Rb2CuMgAlTe4 (space group C222) by r2SCAN+rVV10 => calculated bandgap energy 1.90 eV
monoclinic O11V2W2 (space group C2/m) by r2SCAN meta-GGA => E_f -2.37 eV/atom
orthorhombic LiN3Si2 (space group Pbcn) by r2SCAN meta-GGA => net magnetization 0.00 μB per atom
monoclinic tungstic oxide (WO3) (space group P21/c), (100) surface, on: cation by r2SCAN+U => E_ad of H2O on a metal(loid) cation -0.94 eV, E_ad of NH3 on a metal(loid) cation -1.31 eV, adsorption energy difference (H2O minus NH3) at a metal or metalloid cation site 0.36 eV
Ac4Al3CrO12 (space group P4/mmm) by r2SCAN meta-GGA => bulk modulus K 201 GPa
trigonal AlScSiTe (space group P-3m1) by r2SCAN+rVV10 => modulus of rigidity 22 GPa, modulus of elasticity 56 GPa
orthorhombic B4CN3Rb (space group Cmcm) by HSE06 hybrid DFT => calculated bandgap energy 2.29 eV
(001)-oriented orthorhombic NiRh3 surface (space group Cmcm) by RPBE (remark: on (001), nearest to Ni) => RPBE energy of N2 fragments coadsorbed on neighboring sites 0.19 eV
tetragonal La2S2Te (space group I-42d) by r2SCAN+rVV10 => calculated bandgap energy 1.64 eV
trigonal gold (Au) (space group P-3) by r2SCAN+rVV10 => E_f 0.03 eV/atom
YSb3Te6 (space group P21/m) by r2SCAN+rVV10 => volume per atom 33.3 Å3/atom
Mn11IrSe12 (space group C2/m) by r2SCANh => E_f -0.94 eV/atom
triclinic BrHg2I7Mo3 (space group P-1) by r2SCAN+rVV10 => calculated density 6.44 g/cm^3, energy above the lowest-energy combination of other phases 4 meV atom⁻¹, crystal binding energy relative to isolated atoms 2.83 eV/atom
cubic elemental cadmium (Cd) (space group Fm-3m) by r2SCAN meta-GGA => volume per atom 21.7 Å3/atom; vs lab value: Cd (P63/mmc): volume 21.59 Å³/atom (diffraction)
Bi2O3 (space group P42/n) by r2SCAN meta-GGA => calculated density 9.08 g/cm^3, energy above the lowest-energy combination of other phases 13 meV atom⁻¹, crystal binding energy relative to isolated atoms 3.89 eV/atom; vs lab value: Bi2O3 (P21/c): density 9.33 g/cm³ (296.45 K), cohesive energy 1735.6 kJ/mol (298 K, standard enthalpy of atomisation)
Hf23N24 (space group R-3m) by r2SCAN+rVV10 => net magnetization 0.00 μB per atom
monoclinic Ca3Li4N6Si2 (space group C2/m) by r2SCAN meta-GGA => modulus of rigidity 84 GPa, modulus of elasticity 197 GPa
tetragonal Bi4Mo8RbW18 (space group P4/mmm) by r2SCAN meta-GGA => average surface energy of the equilibrium crystal shape 0.63 J/m2, Wulff area fraction of the main facet family 81 %, Wulff shape flatness 8.03, elongation of the Wulff polyhedron 1, sphericity of the Wulff shape 0.49, E_form (5 nm NP) 0.219 eV/atom
Mg11Zn4ScS16 (space group I4/mmm) by DFT (PBEsol) => bulk modulus K 82 GPa
orthorhombic ordered Zr0.25Ti0.75O2 (space group Pca21) by HSE06 hybrid DFT => calculated smallest direct gap 4.32 eV
monoclinic LiMg14Ni4O20Tc (space group P2/m) by r2SCAN+U => E_f -2.55 eV/atom
monoclinic Ba3GeI2 (space group C2/m) by HSE06 hybrid DFT => calculated bandgap energy 0.56 eV
orthorhombic Ca4KNi4P12Ru8 (space group Cmmm) by r2SCAN meta-GGA => net magnetization 0.00 μB per atom
TiMnSi (space group Pnma) by r2SCAN meta-GGA => modulus of rigidity 99 GPa, modulus of elasticity 237 GPa
tetragonal Si2SrZn2 (space group I4/mmm) by r2SCAN meta-GGA => net magnetization 0.00 μB per atom
vysotskite (PdS) (space group P42/m) by r2SCANh => calculated bandgap energy 0.73 eV; vs lab value: band gap 1.6 eV (approximate, n-type)
monoclinic As7Mg16N24Re (space group Pm) by DD-r2SCANH with spin-orbit coupling => calculated bandgap energy 2.76 eV
AlSnTaO6 (space group P42nm) by HSE06 hybrid DFT => calculated smallest direct gap 3.95 eV, calculated SOC-corrected band gap 3.96 eV
orthorhombic caesium graphite (CsC8) (space group Fddd) by r2SCAN meta-GGA => calculated bandgap energy 0.00 eV; vs lab value: CsC8 (phase not stated): band gap 0 eV (a metal, no gap)
LiHgVO4 (space group Imma) by r2SCAN+U => calculated density 6.24 g/cm^3
rhombohedral Co4Cu3Mg3Sb7Ti4 (space group R3) by r2SCAN meta-GGA => bulk modulus K 112 GPa
(21-30)-oriented hexagonal Ir3RuZn12 surface (space group P-6m2) by r2SCAN meta-GGA => surface energy γ 1.27 J/m2